Mg$_{2}$Mn$_{3}$AlTe$_{8}$ [R$\bar{3}$m] / SevenNet-0 (machine-learned potential) / V/N: 29.5 A^3/atom
HfSnO4 [R-3m] / PBE / V/N: 11.2 A^3/atom
Se (selenium) [P3$_{1}$21], +1.2% biaxial strain in the (0001) plane / revPBE+D3(BJ) / V/N: 23.5 A^3/atom [observed: unstrained Se (P3221): volume = 27.10 Å³/atom (diffraction)]
TiMoGe$_{2}$Si$_{2}$ [C2] / PET-OMat-S (machine-learned potential) / V/N: 14.7 A^3/atom
ScGa2AlO6 [Cm] / PBE / V/N: 10.7 A^3/atom
Cu$_{2}$Mn$_{2}$AsSb [P2$_{1}$/m], -1.5% uniaxial strain along [100] / SevenNet-0 (machine-learned potential) / V/N: 15.9 A^3/atom
HgSiN$_{2}$ [Pna2$_{1}$], at 2.5 GPa / PET-MAD-S 1.6 (machine-learned potential) / V/N: 12.0 A^3/atom
MgHg$_{7}$O$_{8}$ [P3m1] / SevenNet-0 (machine-learned potential) / V/N: 17.6 A^3/atom
InF$_{3}$ (indium fluoride) [Pm$\bar{3}$m], -2.4% biaxial strain in the (001) plane / PBEsol / V/N: 16.9 A^3/atom [observed: unstrained InF3 (R-3c): volume = 15.19 Å³/atom (diffraction)]
AuSe$_{3}$ [P4/mmm] / PBE+D3(BJ) / V/N: 21.5 A^3/atom
NbN (niobium nitride) [Fm$\bar{3}$m] / PBE / V/N: 11.0 A^3/atom [observed: volume = 10.47 Å³/atom (diffraction)]
InGa$_{3}$N$_{4}$ [Amm2] / PET-OMat-S+D3(BJ) (machine-learned potential) / V/N: 12.5 A^3/atom
In$_{2}$B$_{3}$N$_{3}$P$_{2}$ [Cm], at 5 GPa / PET-OMat-S (machine-learned potential) / V/N: 11.5 A^3/atom
NbW$_{3}$S$_{7}$Se [Pm], +1% biaxial strain in the (001) plane / LDA / V/N: 17.7 A^3/atom
Mg4SnSiO8 [P2/m] / rigid-ion Morse (force field) / V/N: 10.3 A^3/atom
anatase-type ZrO2 [I41/amd], -0.75% uniaxial strain along [001] / MACE-MPA-0 (machine-learned potential) / V/N: 14.9 A^3/atom [observed: unstrained ZrO2 (P21/c): volume = 11.70 Å³/atom (diffraction)]
LaH$_{2}$Cl [P6/mmm] / PBE / V/N: 21.0 A^3/atom
Cd$_{2}$Hg$_{5}$Te$_{7}$ [R3m] / WC / V/N: 35.4 A^3/atom
Al$_{2}$SiO$_{5}$ [C2/c] / rigid-ion Morse (force field) / V/N: 8.5 A^3/atom [observed: Al2SiO5 (P-1): volume = 9.17 Å³/atom (diffraction)]
CuPt-ordered GaInSb$_{2}$ [R3m] / PBE / V/N: 33.6 A^3/atom
ZrNb$_{2}$V$_{3}$N$_{6}$ [P3m1] / PET-OMAD-S (machine-learned potential) / V/N: 9.6 A^3/atom
Ge$_{3}$C [P2/m] / PBE / V/N: 18.3 A^3/atom
InAlN$_{2}$ [Pna2$_{1}$] / PBEsol / V/N: 12.7 A^3/atom
hexagonal boron nitride, -1.2% biaxial strain in the (0001) plane / rVV10 / V/N: 8.9 A^3/atom [observed: unstrained BN (P63/mmc): volume = 9.04 Å³/atom (diffraction)]
YGa$_{5}$N$_{6}$ [Cm] / PBEsol / V/N: 12.3 A^3/atom
CrPAs [C2/m] / SevenNet-l3i5 (machine-learned potential) / V/N: 14.1 A^3/atom
TiSnS$_{4}$ [Imma] / PBE / V/N: 22.6 A^3/atom
SnSi$_{2}$CGe$_{2}$ [Imm2] / r²SCAN / V/N: 19.1 A^3/atom
Mn2FeCo [Pmm2] / MEAM (force field) / V/N: 11.8 A^3/atom
HgAsNI$_{2}$ [Amm2] / rev-vdW-DF2 / V/N: 32.4 A^3/atom
ZnCr2O4 [I41/amd] / PET-OMat-S+D3(BJ) (machine-learned potential) (remark: doubtful) / V/N: 10.7 A^3/atom [observed: ZnCr2O4 (Fd-3m): volume = 10.32 Å³/atom (298 K, diffraction)]
GeBi2Se2Te2 [I-4m2] / PBEsol / V/N: 29.1 A^3/atom